Simulation summary

formula, symmetry, case, functional, remark, atomic volume [Å3/atom], experiment
Al4GaN4As, Imm2, -, DFT (r2SCAN), -, 12, -
RbGaPH, P63mc, -, mBEEF, -, 22, -
Nb3MoW2Ru3Ni3, P-1, -, SevenNet-l3i5 (machine-learned potential), doubtful: it relaxed to a cell whose proportions differ from the given one's by over 8%, 15, -
Na3In3Se2S4, C2/m, -, PET-OMAD-S (machine-learned potential), -, 22, -
SnGe3, P-4m2, -, PET-OMat-S (machine-learned potential), -, 27, -
BaRh2O6, P-31m, -, DFT (LDA), -, 14, -
PtS, P42/mmc, under biaxial strain of -1.5% in the (100) plane, PET-MAD-S 1.6 (machine-learned potential), -, 18, unstrained PtS (P42/mmc): volume 18.36 Å³/atom (diffraction)
GaCuO2, C2/m, -, MACE-MPA-0 (machine-learned potential), -, 11, GaCuO2 (R-3m): volume 11.32 Å³/atom (diffraction)
In4NAs2P, R3m, -, HSE12s, -, 24, -
MgSe, P3m1, -, DFT-PBEsol, -, 26, -
Ti4MoWAl6, C2/m, +0.8% [010] uniaxial strain, PET-OMat-S (machine-learned potential), -, 16, -
WOBr4, P1, -, vdW-DF2, -, 29, -
GaAlB2P4, Amm2, -, DFT (r2SCAN), -, 16, -
ZrCu3NiGa, R3m, -, DFT (r2SCAN), -, 13, -
Cu3Sn, Pm-3m, -, hybrid DFT (HSE06), -, 14, "Cu3Sn (Cmcm): volume 14.27 Å³/atom (293 K, diffraction)"
HfTiTe6, Pm, -, r²SCAN+D3(BJ), -, 28, -
MnP-type PtGe, -, under biaxial strain of +3% in the (001) plane, DFT (LDA), -, 16, unstrained PtGe (Pnma): volume 16.08 Å³/atom (diffraction)
atokite (Pd3Sn), -, under biaxial strain of +2.4% in the (001) plane, DFT (r2SCAN), -, 16, unstrained Pd3Sn (Pm-3m): volume 15.61 Å³/atom (diffraction)
ScLu2AlO6, C2/m, -, MACE-MPA-0+D3(BJ) (machine-learned potential), -, 11, -
Pt2PdAl, Fmmm, -, hybrid DFT (HSE06), -, 15, -
RhSn2, Fm-3m, under biaxial strain of -2% in the (001) plane, WC, -, 21, unstrained RhSn2 (I4/mcm): volume 19.25 Å³/atom (diffraction)
CsKH2S2, Pm, -, DFT (r2SCAN), -, 28, -
Cd2Zn2S3Se, Pmm2, -, DFT (r2SCAN), -, 23, -
Hg2SeTe, R3m, under biaxial strain of +1.5% in the (11-20) plane, DFT (r2SCAN), -, 33, -